When B2 TiRu (space group Pm-3m) is calculated with GGA-PBE, the volume is 14.6 Å³/atom. Experiment gives TiRu (Pm-3m) a volume of 14.42 Å³/atom (diffraction).
When TiBrCl3 (space group P1) is calculated with r2SCAN+D3(BJ), the volume is 25.7 Å³/atom.
We ran PET-OMAD-S (machine-learned potential) on InGa5P3As3 (space group Cm) and found that its volume is 22.2 Å³/atom.
We ran MACE-MPA-0 (machine-learned potential) on the Mg-Hf-Re-Fe compound MgHfRe2Fe2 (space group Pm) and found that its volume is 15.5 Å³/atom.
We ran r²SCAN on GeCSi6 (space group Cm) and found that its volume is 17.6 Å³/atom.
When Ta3MoW2N6 (tantalum molybdenum tungsten nitride) (space group P3) is calculated with PET-OMat-S (machine-learned potential), the volume is 11.2 Å³/atom.
We ran MACE-MPA-0 (machine-learned potential) on rock-salt ScN (space group Fm-3m) and found that its volume is 11.5 Å³/atom. Experiment gives ScN (Fm-3m) a volume of 10.94 Å³/atom (diffraction).
When NbMoIr2Si2 (niobium molybdenum iridium silicide) (space group Pmc2_1) is calculated with r²SCAN (remark: doubtful), the volume is 14.6 Å³/atom.
We ran GGA-PBEsol on CaCo2S4 (space group Fd-3m) and found that its volume is 17.7 Å³/atom.
When InGaAl2N4 (indium gallium aluminum nitride) (space group Cm) is calculated with GGA-PBEsol, the volume is 11.9 Å³/atom.
When Y2Sc3In3N8 (yttrium scandium indium nitride) (space group Pmm2) is calculated with r²SCAN, the volume is 12.7 Å³/atom.
We ran GGA-PBE on fluorite CeO2 and found that its volume is 13.7 Å³/atom. As measured, it has a volume of 13.19 Å³/atom (295 K, diffraction).
We ran WC on ScInSiGeO7 (space group P1) and found that its volume is 12.3 Å³/atom.
We ran GGA-PBE on monoclinic BiSbO4 (space group C2/c) and found that its volume is 13.7 Å³/atom. Experiment gives it a volume of 12.86 Å³/atom (293 K, diffraction).
We ran MACE-MPA-0 (machine-learned potential) on Nb4PBr (space group P4mm) and found that its volume is 19.5 Å³/atom.
We ran PBE+D3(BJ) on WMo2S3Se3 (space group Cm) and found that its volume is 18.6 Å³/atom.